compound & space group & case & method & result & experimental value \\
\hline
rhombohedral Pb$_4$SnSe$_2$Te$_3$ & R$\bar{3}$m, No. 166 & - & optPBE-vdW & calculated smallest direct gap 0.553 eV & - \\
CaMgTi4O10 & Amm2 & -0.5% uniaxial strain along [001] & r2SCAN+D3(BJ) & calculated smallest direct gap 3.226 eV & - \\
triclinic BaLaZnNbO$_6$ & P1, No. 1 & -1% uniaxial deformation along [001] & HSE06 hybrid DFT & calculated smallest direct gap 4.891 eV & - \\
orthorhombic AlGa$_3$N$_4$ & Amm2, No. 38 & - & TPSSh & calculated smallest direct gap 3.060 eV & AlGa3N4 (alloy, P63mc): band gap 3.95 eV (film, 106 nm, 300 K, spectroscopic ellipsometry) \\
trigonal Cd$_2$Zn$_2$SeTe$_3$ & P3m1, No. 156 & - & PBE0-1/3 & calculated smallest direct gap 2.137 eV & - \\
orthorhombic FeC$_4$O$_4$ & Ibam, No. 72 & - & r2SCAN0 & calculated smallest direct gap 4.242 eV & - \\
tetragonal Cd$_5$S$_4$Se & I4/m, No. 87 & ε = +2% along [001], all other strain components zero & HSE03 & calculated smallest direct gap 1.072 eV; median energy of the optical transitions 5.064 eV & - \\
monoclinic WCl$_3$Br & C2/m, No. 12 & pressurized to 1 GPa & r2SCAN+D3(BJ) & calculated smallest direct gap 0.500 eV & - \\